With PBE, we obtain for a (010) surface slab of AlBN2 (thickness: approx. 10 Å, indexing: ordered cell) a calculated band gap of 2.13 eV.
Calculations on the W (110) surface [Im-3m, #229] (11.2 Å thick) with PBEsol yield a surface energy of 3.62 J/m2. In experiments on W (bcc, Im-3m), the mean surface energy is 2.8 J/m².
Calculations on a Zr dopant on a Hf site (Zr_{Hf}) in Ti2HfC3 [P-3m1, #164] (1/4 substitution) with r²SCAN (remark: doubtful) yield a substitution energy of 0.34 eV.
With PET-OMat-S (machine-learned potential), we obtain for the YB6 (111) surface [Pm-3m, #221] (7.0 Å thick) a surface energy of 1.43 J/m2.
With HSE06@PBE, we obtain for the (010) surface of cotunnite-type CaH2 [Pnma] (7.1 Å film) a calculated smallest direct gap of 4.323 eV.
With PBEsol, we obtain for NbSiC2 [R3m, #160] (remark: without LO-TO splitting) a top optical phonon of 702 cm-1.
Calculations on ordered W0.5Mo0.5SSe [Cm, #8] with PBE+D3(BJ) yield a lattice constant a of 12.63 Å, a lattice constant b of 3.222 Å, a lattice constant c of 5.573 Å, a density of 7.449 g/cm³, a mean distance to the nearest neighbour of 2.442 Å and a β of the conventional cell of 99.26 °.
Calculations on a freestanding sheet of Sb2Se2Te [R-3m, #166] (1 layer thick) with PBE+D4 yield a cleavage energy of 0.41 J/m2.
Calculations on a neutral S-on-Se antisite in Pb4S2SeTe [P-1] (32-atom cell) with HSE06@PBE yield a calculated widest gap near the Fermi level of 0.805 eV and a calculated gap between filled and empty levels of 0.805 eV.
Calculations on the AlGaNAs (11-20) surface [P3m1, #156] (7.1 Å thick) with PBEsol yield a surface energy of 0.17 J/m2.
Calculations on ordered W0.5Mo0.5Se0.25S0.25Te1.5 [Pm, #6] with LDA (remark: doubtful: it includes the strain energy of another functional's geometry) yield an energy of formation of -0.29 eV/atom.
Calculations on a freestanding sheet of ordered GaTe0.5Se0.5 [P3m1, #156] (1 layer thick) with HSE06@PBE yield a calculated smallest direct gap of 1.920 eV. In experiments on GaTe0.5Se0.5 (alloy, monoclinic, C2/m), the band gap is 1.8 eV (nanostructure, photoluminescence).